SiGe (Imm2) (-1.6% uniaxial strain along [100]) was studied in PW91, where its hole eff. mass (directional harmonic avg.) equals 0.147 m0.
Within GGA-PBE, Sc8AlInN10 (R-3m) (at 9 GPa) is found to have a mean atomic volume of 11 Å3/atom.
Li2NbO6Ta (Pmm2, orthorhombic) was studied in SCAN (remark: doubtful), where its m_e* equals 0.50 m0.
Within GGA-PBE, CoNiSi4 (P4/mmm, tetragonal) (+2% uniaxial deformation along [001]) is found to have a mean lateral strain ε_lat of -0.739 %.
Within PET-OMAD-S (machine-learned potential), Li3PtSn4 (P2/m, monoclinic) (remark: doubtful: it relaxed to a cell whose proportions differ from the given one's by over 8%) is found to have a mean atomic volume of 21 Å3/atom.
A two-dimensional (2D) nanosheet of Cl6CrV (-0.5% in-plane uniaxial strain perpendicular to the shortest lattice vector) was studied in GGA-PBEsol (remark: doubtful: the cells may differ in a second way, such as a distortion that only some of them made, so their differences needn't come from the stated change), where its strain energy E_s equals -0.528 meV per atom and its σ_2D (uniaxial, tensile positive) equals -0.046 N/m.
Co2IrTa (P4/mmm, tetragonal) (P = 15 GPa) was studied in GGA-PBEsol, where its a equals 3.670 Å, its c lattice constant equals 3.602 Å, its density equals 16.81 g/cc, its average distance from each atom to its closest neighbor equals 2.571 Å, its shortest Co nearest-neighbour distance equals 2.571 Å and its first-shell Co bond distance (max.) equals 2.595 Å.
BiGaSe2Te (P3m1, trigonal) (P = 1.5 GPa) was studied in r2SCAN+D3(BJ), where its (V − V_0)/V_0 equals -3.843 %.
wurtzite aluminum nitride (P63mc, hexagonal) (P = 10 GPa) was studied in PW91, where its Hill shear modulus equals 122.9 GPa, its VRH Young's modulus equals 313.4 GPa, its C11 equals 414.0 GPa, its C12 equals 166.9 GPa and its C13 equals 135.2 GPa. As measured, AlN (P63mc) at ambient pressure has a shear modulus of 128 GPa (isotropic average), a Young's modulus of 310 GPa (ceramic, 99.8% pure), a C11 of 410 GPa and a C12 of 149 GPa. As measured, AlN (wurtzite, P63mc) at ambient pressure has a C13 of 100 GPa (300 K).
Within GGA-PBEsol, Al2BaMg3Nb2O12 (I4mm, tetragonal) is found to have a mean atomic volume of 13 Å3/atom.
LiMg (P-6m2, hexagonal) (in the unit cell of LiCd) was studied in GGA-PBE, where its near-Fermi-level density of states (DOS, window half-width ≈ 0.2 eV) equals 0.484 states/eV per atom and its mean magnitude of the group velocity on the Fermi surface equals 8.205 10⁵ m/s.
Within CHGNet 0.3.0 (machine-learned potential), HfO8Ti2Zr (P-1, triclinic) (biaxial ε_∥ = -1%, (001) plane) is found to have a strain energy E_s of 2.192 meV per atom and a direction-averaged in-plane stress σ_ip (positive for tension) of -2.977 GPa.
wolframite-type gallium tantalate was studied in GGA-PBEsol, where its mean distance d_avg of the 6 nearest atoms from the Ga site equals 1.992 Å.
F2HP (P212121, orthorhombic) (P = 1.5 GPa) was studied in rev-vdW-DF2, where its calculated direct band gap equals 3.014 eV.
Within SevenNet-0 (machine-learned potential), Ge2O5Sr (P-1, triclinic) is found to have a bulk modulus K of 110 GPa.
PbS2Zn (R-3m, rhombohedral) was studied in LDA, where its C33 equals 26.48 GPa and its C44 equals 8.23 GPa.
AgNb (P4/nmm, tetragonal) (biaxial ε_∥ = -0.5%, (001) plane) was studied in r²SCAN, where its near-Fermi-level density of states (DOS, window half-width ≈ 0.2 eV) equals 0.739 states/eV per atom, its mean magnitude of the group velocity on the Fermi surface equals 4.254 10⁵ m/s, its strain energy E_s equals 0.603 meV per atom and its direction-averaged in-plane stress σ_ip (positive for tension) equals -1.136 GPa.
NbPtS2Se2 (P3m1, trigonal) was studied in GGA-PBE, where its near-Fermi-level density of states (DOS, window half-width ≈ 0.2 eV) equals 0.631 states/eV per atom.
Al10Fe2Tm (Cmcm, orthorhombic) was studied in GGA-PBE (remark: 4f levels left out), where its calculated k-mesh bandgap (can be wider than the actual bandgap, values under 0.1 eV given as 0) equals 0.00 eV.
N2NbTi (Fd-3m, cubic) was studied in GGA-PBE, where its mean atomic volume equals 10 Å3/atom.
Sr2Bi2O4BrCl (Amm2) (-1.5% biaxial strain in the (001) plane) was studied in GGA-PBE, where its hole eff. mass (directional harmonic avg.) equals 2.598 m0, its strain energy E_s equals 3.915 meV per atom and its direction-averaged in-plane stress σ_ip (positive for tension) equals -1.846 GPa.
Within r²SCAN, rutile GeO2 (P42/mnm) is found to have a mean atomic volume of 9 Å3/atom. As measured, GeO2 (P42/mnm) has a volume of 9.22 Å³/atom (diffraction).
A two-dimensional (2D) nanosheet of NbTe4W (in-plane ε_xx = ε_yy = -1.5%) was studied in r²SCAN, where its work function Φ equals 5.0 eV.
C2Cr3Mn3Zn2 (P-4m2, tetragonal) was studied in r2SCAN+rVV10, where its near-Fermi-level density of states (DOS, window half-width ≈ 0.2 eV) equals 0.476 states/eV per atom, its spin polarization near E_F equals 23.53 % and its maximum spin magnetic moment on a single atom equals 2.970 μB.